Simulation summary

| formula | space group | theory | remark | result | observed |
|---|---|---|---|---|---|
| CdGeBr6 | R3 | PET-OMAD-S+D3(BJ) (machine-learned potential) | - | C44 7.69 GPa; Poisson's ratio (Voigt–Reuss–Hill average) 0.274 | - |
| rhombohedral RbTe2Se6 | R-3m | PET-MAD-S 1.6 (machine-learned potential) | - | C44 2.98 GPa; Poisson's ratio (Voigt–Reuss–Hill average) 0.409; isotropic aggregate VP 2.562 km s⁻¹; transverse acoustic velocity vT in polycrystalline form 1.006 km s⁻¹; elastic-constant Debye temperature TD 103.9 K | - |
| cubic Al2RhOs | Fm-3m | optB86b-vdW | - | C44 128.2 GPa; Poisson's ratio (Voigt–Reuss–Hill average) 0.264; isotropic aggregate VP 6.060 km s⁻¹; transverse acoustic velocity vT in polycrystalline form 3.432 km s⁻¹; elastic-constant Debye temperature TD 477.5 K | - |
| NaAsSe2 | R-3m | SevenNet-l3i5+D3(BJ) (machine-learned potential) | - | C44 21.95 GPa; Poisson's ratio (Voigt–Reuss–Hill average) 0.285; isotropic aggregate VP 4.026 km s⁻¹; transverse acoustic velocity vT in polycrystalline form 2.206 km s⁻¹; elastic-constant Debye temperature TD 258.6 K | - |
| InGaSb2 | P3m1 | GGA-PBEsol | doubtful | C44 19.36 GPa; Poisson's ratio (Voigt–Reuss–Hill average) 0.296; estimated Vickers hardness (empirical correlation) 3.233 GPa; isotropic aggregate VP 3.654 km s⁻¹; transverse acoustic velocity vT in polycrystalline form 1.967 km s⁻¹; elastic-constant Debye temperature TD 205.7 K | - |
| rhombohedral Cd2AsI | R-3m | MACE-MPA-0 (machine-learned potential) | - | C44 4.43 GPa; Poisson's ratio (Voigt–Reuss–Hill average) 0.424; isotropic aggregate VP 2.702 km s⁻¹; transverse acoustic velocity vT in polycrystalline form 0.981 km s⁻¹; elastic-constant Debye temperature TD 109.2 K | - |
| half-Heusler PtHfGe | - | rSCAN | - | C44 86.62 GPa; Poisson's ratio (Voigt–Reuss–Hill average) 0.319; isotropic aggregate VP 4.470 km s⁻¹; transverse acoustic velocity vT in polycrystalline form 2.306 km s⁻¹; elastic-constant Debye temperature TD 287.1 K | - |
| rhombohedral GaIn2As2P5 | R3m | PET-OMat-S (machine-learned potential) | - | C44 27.83 GPa; Poisson's ratio (Voigt–Reuss–Hill average) 0.331; isotropic aggregate VP 4.404 km s⁻¹; transverse acoustic velocity vT in polycrystalline form 2.213 km s⁻¹; elastic-constant Debye temperature TD 256.3 K | - |
| B1 ZrN | - | AM05 | - | C44 124.4 GPa; Poisson's ratio (Voigt–Reuss–Hill average) 0.248; isotropic aggregate VP 8.095 km s⁻¹; transverse acoustic velocity vT in polycrystalline form 4.684 km s⁻¹; elastic-constant Debye temperature TD 680.4 K | C44 = 138 GPa (rock salt), Poisson's ratio = 0.25, Debye temperature = 515 K (calorimetric, heat capacity) |
| GeSi2 | P3m1 | GFN1-xTB (tight binding) | - | C44 37.42 GPa; Poisson's ratio (Voigt–Reuss–Hill average) 0.277; estimated Vickers hardness (empirical correlation) 6.352 GPa; isotropic aggregate VP 6.589 km s⁻¹; transverse acoustic velocity vT in polycrystalline form 3.662 km s⁻¹; elastic-constant Debye temperature TD 428.7 K | - |
| pyrite-type PtP2 | Pa-3 | GGA-PBEsol | - | C44 99.65 GPa; Poisson's ratio (Voigt–Reuss–Hill average) 0.237; isotropic aggregate VP 6.272 km s⁻¹; transverse acoustic velocity vT in polycrystalline form 3.680 km s⁻¹; elastic-constant Debye temperature TD 488.4 K | - |
| tetragonal Ni2Pt3Fe5 | P4/mmm | EAM (force field) | - | C44 99.53 GPa; Poisson's ratio (Voigt–Reuss–Hill average) 0.380; isotropic aggregate VP 4.251 km s⁻¹; transverse acoustic velocity vT in polycrystalline form 1.868 km s⁻¹; elastic-constant Debye temperature TD 273.1 K | - |
| cubic Co2Sr | Fd-3m | GGA-PBEsol | - | C44 18.95 GPa; maximum site-projected spin moment 1.389 μB; Poisson's ratio (Voigt–Reuss–Hill average) 0.408; isotropic aggregate VP 3.830 km s⁻¹; transverse acoustic velocity vT in polycrystalline form 1.506 km s⁻¹; elastic-constant Debye temperature TD 200.2 K | - |
| Zn2AsBr | R3m | PET-OMat-S (machine-learned potential) | doubtful: it relaxed to a cell whose proportions differ from the given one's by over 8% | C44 13.28 GPa; Poisson's ratio (Voigt–Reuss–Hill average) 0.250; isotropic aggregate VP 3.473 km s⁻¹; transverse acoustic velocity vT in polycrystalline form 2.006 km s⁻¹; elastic-constant Debye temperature TD 216.8 K | - |
| B1 BaO | - | PBE+D3 | - | C44 34.93 GPa | C44 = 35.5 GPa (single crystal, 293 K, ultrasonic) |
| Ru3Pt | Pm-3m | GGA-PBE | - | C44 225.9 GPa; Poisson's ratio (Voigt–Reuss–Hill average) 0.238; isotropic aggregate VP 6.108 km s⁻¹; transverse acoustic velocity vT in polycrystalline form 3.584 km s⁻¹; elastic-constant Debye temperature TD 488.9 K | - |